First-principles data

Calculations on cubic lead chloride (PbCl2) (Fm-3m) with GW (G0W0 from PBEsol) yield a calculated Eg of 4.6 eV. In experiments on PbCl2 (Pnma), the band gap is 4.86 eV (probably a direct gap, at an unstated temperature, from optical spectra, on microcrystals embedded in NaCl).